{"formula": "HfO2", "sg": "No. 12", "xc": "r2SCAN", "calculated smallest direct gap [eV]": 5.804, "measured": "HfO2 (monoclinic, P21/c): smallest direct gap 5.61 eV (powder, 300 K, diffuse reflectance)"}
{"formula": "Te", "sg": "No. 221", "xc": "r2SCAN", "bulk modulus [GPa]": 55, "measured": "Te (P3121): bulk modulus 23 GPa (298 K)"}
{"formula": "WCoCd2O6", "sg": "No. 14", "xc": "PBE+U", "magnetic moment [μB per atom]": 0.30}
{"formula": "In5ScN6", "sg": "P31m", "xc": "PBEsol", "remark": "doubtful", "hole mass (harmonic mean over directions) [m_e]": 0.354}
{"formula": "B27-TiB", "case": "-2% biaxial strain parallel to (001)", "xc": "PBEsol", "longest distance from Ti to its first shell of neighbours [Å]": 2.543, "strain normal to the (001) plane [%]": 0.851}
{"formula": "AlPtCo2", "sg": "No. 47", "xc": "EAM (force field)", "volume [Å³ per atom]": 13.2}
{"formula": "Zn2SSe", "sg": "No. 160", "case": "under an applied pressure of 3 GPa", "xc": "PBE", "calculated smallest direct gap [eV]": 1.674}
{"formula": "AlInZn3O6", "sg": "No. 160", "case": "+1% strain applied along the [0001] axis", "xc": "HSE06+D3(BJ)", "calculated band gap [eV]": 3.04}
{"formula": "ZnAgLuP2", "sg": "No. 156", "case": "+1% strain applied along the [0001] axis", "xc": "AM05", "calculated band gap [eV]": 0.33}
{"formula": "Ti2Pb3C3Sn2", "sg": "No. 156", "xc": "PET-OMat-S (machine-learned potential)", "lowest optical phonon at the zone centre (negative if imaginary) [cm⁻¹]": -40.41}
{"formula": "Ni2CoSi6", "sg": "No. 164", "case": "+1.5% biaxial strain parallel to (0001)", "xc": "PET-MAD-S 1.6 (machine-learned potential)", "energy relative to the unstrained cell [meV/atom]": 5.505, "mean in-plane stress, positive in tension [GPa]": 4.322}
{"formula": "Gd2O2Te", "sg": "No. 139", "xc": "PBEsol", "volume [Å³ per atom]": 19.2, "measured": "volume 19.67 Å³/atom (diffraction)"}
{"formula": "GeSn2ZnO4", "sg": "No. 129", "xc": "rVV10", "calculated band gap [eV]": 0.87}
{"formula": "rutile TiO2", "sg": "No. 136", "case": "-1.2% biaxial strain parallel to (001)", "xc": "PBE", "volume [Å³ per atom]": 10.5, "measured": "unstrained TiO2 (P42/mnm): volume 10.39 Å³/atom (diffraction)"}
{"formula": "Si2VMo2N5", "sg": "R3m", "xc": "PBEsol", "volume [Å³ per atom]": 8.7}
{"formula": "HgCuSTe", "sg": "P3m1", "xc": "LDA", "density of states within about 0.2 eV of the Fermi level [states/eV per atom]": 0.417, "mean Fermi velocity [10⁵ m/s]": 4.855}